Calculated properties

* C2SiN4 (Pm): PET-OMAD-S (machine-learned potential) (remark: doubtful: the cell isn't fully relaxed) volume 7.4 Å³/atom
* In2PSb (P-4m2): PBE+D3 volume 30.2 Å³/atom
* tetragonal gallium aluminum phosphide GaAlP₂ (P4̄m2, tetragonal): DFT-PBEsol volume 20.3 Å³/atom
* MgSnO3 (R32), at 5 GPa: DFT-r2SCAN volume 10.9 Å³/atom
* rhombohedral BFO (R3c, rhombohedral), (0001) biaxial strain, ε = +0.5%: DFT-PBEsol (remark: not the ground state) volume 11.6 Å³/atom; vs measured: unstrained BiFeO3 (R3c): volume 12.36 Å³/atom (296 K, diffraction)
* tetragonal zirconium germanate (I4̄m2, tetragonal): rigid-ion Morse (force field) (remark: doubtful: it relaxed to a cell whose proportions differ from the given one's by over 8%) volume 12.3 Å³/atom; vs measured: ZrGeO4 (I41/a): volume 10.41 Å³/atom (diffraction)
* monoclinic titanium ruthenium oxide TiRuO₄ (P2₁/c, monoclinic), (010) biaxial strain, ε = +3%: MACE-MPA-0 (machine-learned potential) volume 10.3 Å³/atom
* PdNiGe2 (Pmn21), -0.8% biaxial strain in the (010) plane: optB86b-vdW volume 15.0 Å³/atom
* trigonal silver copper chloride AgCuCl₂ (P3m1, trigonal), at p = 6 GPa: PBEsol+D3(BJ) (remark: doubtful: it relaxed to a cell whose proportions differ from the given one's by over 8%) volume 17.6 Å³/atom
* orthorhombic intermetallic FeCoPtNi (Pmmm, orthorhombic): EAM (force field) volume 11.7 Å³/atom
* gamma-titanium monohydride (P4₂/mmc, tetragonal): DFT-PBEsol volume 9.7 Å³/atom
* tetragonal silver indium gallium sulfide Ag₂InGaS₄ (I4̄, tetragonal), uniaxial strain ε = -0.8% along [001]: PBE+D3(BJ) volume 22.8 Å³/atom
* trigonal molybdenum tungsten nitride MoWN₂ (P3m1, trigonal): PET-OMAD-S (machine-learned potential) volume 9.9 Å³/atom
* brookite titania: MACE-MPA-0 (machine-learned potential) volume 11.1 Å³/atom; vs measured: volume 10.72 Å³/atom (diffraction)
* tetragonal intermetallic Hf₂Ag (I4/mmm, tetragonal): DFT (LDA) volume 19.3 Å³/atom
* monoclinic HfZr₂CN₂ (C2, monoclinic): DFT-PBE volume 12.3 Å³/atom
* orthorhombic intermetallic CaZn₂ (Imma, orthorhombic), at p = 2 GPa: DFT-PBEsol volume 19.4 Å³/atom
* TaVO5 (P21/m), at 6 GPa: DFT-r2SCAN volume 12.5 Å³/atom; vs measured: TaVO5 (Pnma) at ambient pressure: volume 16.19 Å³/atom (diffraction)
* tetragonal lead zirconium sulfide Pb₃Zr₂S₇ (I4/mmm, tetragonal): DFT-PBEsol volume 24.5 Å³/atom
* gallium antimonide: RPBE volume 31.1 Å³/atom
* hexagonal intermetallic TaAl (P6̄m2, hexagonal): PET-OMat-S (machine-learned potential) volume 17.2 Å³/atom
* NiAs-type chromium monotelluride: PET-OMat-S (machine-learned potential) (remark: not the ground state) volume 23.3 Å³/atom; vs measured: volume 21.31 Å³/atom (diffraction)
* rhombohedral yttrium thallium oxide YTlO₃ (R32, rhombohedral): SevenNet-0 (machine-learned potential) volume 15.0 Å³/atom
* trigonal yttrium scandium gallium nitride YScGaN₃ (P3m1, trigonal): DFT-PBEsol volume 11.6 Å³/atom
* rhombohedral aluminum bismuth oxide AlBiO₃ (R3̄, rhombohedral): PBE+D3(BJ) (remark: doubtful: the cell may not be fully relaxed) volume 14.1 Å³/atom
* wurtzite AlN (P63mc), +1% uniaxial strain along [11-20]: MEAM (force field) volume 10.5 Å³/atom; vs measured: unstrained AlN (P63mc): volume 10.43 Å³/atom (diffraction)
* L12 Ni3Pd (Pm-3m): DFT (LDA) volume 11.1 Å³/atom
* tetragonal intermetallic MnFePdCo (P4mm, tetragonal): DFT-PBEsol volume 12.6 Å³/atom
* HfWTi2O8 (Pmm2), +1.5% biaxial strain in the (001) plane: DFT-PBEsol volume 17.4 Å³/atom
* W3MoTe8 (P-6m2): rVV10 volume 26.6 Å³/atom
* Sn3Zn3As4 (P-42m): DFT-PBE volume 26.6 Å³/atom
* MoWO5 (Pmma): DFT-PBE volume 12.3 Å³/atom